crystal	space group	case	theory	remark	formation energy [eV per atom]	observed
Pd3Sn7	Im-3m	-	TM	-	-0.38	-
SrIrIn	Pnma	-	BLYP	-	-0.53	-
NiAs-type PtSb	P6_3/mmc	-	PET-OMat-S (machine-learned potential)	-	-0.42	formation enthalpy -105 kJ/mol, or -0.545 eV/atom (298.15 K, direct synthesis calorimetry)
Cr5Al	C2/m	-	BEEF-vdW	-	-0.02	-
HfTiSe4	Cm	-	HSE06+D3(BJ)	doubtful: it includes the strain energy of another functional's geometry	-1.38	-
PdCr2Te4	C2/m	-	rMS-RPBEl	not the ground state; doubtful: it includes the strain energy of another functional's geometry	-0.32	-
Ga2BiSb	Pmm2	-	PET-MAD-S 1.6 (machine-learned potential)	-	-0.13	-
CsMg2Sn2As3	Pmmm	-	PET-MAD-S 1.6 (machine-learned potential)	-	-0.34	-
Sc4CGa2	I4/mmm	-	AM05	doubtful: it includes the strain energy of another functional's geometry	-0.52	-
Ce2AgAuSn2	P3m1	-	PBEsol	-	-0.60	-
carbon dioxide	Pnma	-	PBEsol	doubtful: it includes the strain energy of another functional's geometry	-1.25	-
Cs2GeCl3Br	I4mm	-	MACE-MPA-0 (machine-learned potential)	-	-1.60	-
ZrTaNbSb	I4/mmm	-	WC	doubtful: it includes the strain energy of another functional's geometry	-0.21	-
La5InSe4	I4/m	-	HSE06	doubtful: it includes the strain energy of another functional's geometry	-1.89	-
SrSe4	C2/c	-	MS-PBEl	doubtful: it includes the strain energy of another functional's geometry	-0.67	-
VSnSe4	C2/m	-	N12	doubtful: it includes the strain energy of another functional's geometry	-0.38	-
Cu3PO4	P-43m	-	r2SCAN	-	-1.23	-
Ga4N2PAs	Cm	-	PBEsol	-	-0.17	-
NaAuTe2	C2/m	-	HSE06	doubtful: it includes the strain energy of another functional's geometry	-0.49	-
ScTi2VO6	R3	R3 ordered phase, 88% dissimilar pairs	PBEsol	doubtful	-2.99	-
Ti3Cu	Pm-3m	-	optB88-vdW	-	0.00	-
Au5Li4	I4/mmm	-	LAK	doubtful: it includes the strain energy of another functional's geometry	-0.36	-
IrGe	P6_3/mmc	-	PBEsol	-	-0.27	IrGe (Pnma): formation enthalpy -66.2 kJ/mol, or -0.343 eV per atom (by direct synthesis calorimetry)
LiHfCoGe	F-43m	-	r2SCAN	-	-0.46	-
Ni3SbI3	Pm	-	LAK	doubtful: it includes the strain energy of another functional's geometry	-0.07	-
In2B2PAs3	Cm	-	r2SCAN	-	0.08	-
infinite-layer YNiO2	-	-	PBEsol	-	-2.20	-
Pb3Hg5S8	P3m1	-	PBEsol	-	-0.21	-
WTi5ZrN7	R3m	-	AM05	doubtful: it includes the strain energy of another functional's geometry	-1.56	-
Ni5Al	Pmmn	-	PBEsol	-	-0.28	-
Hf2Al2C3	C2/m	-	LAK	doubtful: it includes the strain energy of another functional's geometry	-0.46	-
Rb2NaBi	P6_3/mmc	-	BEEF-vdW	-	-0.37	-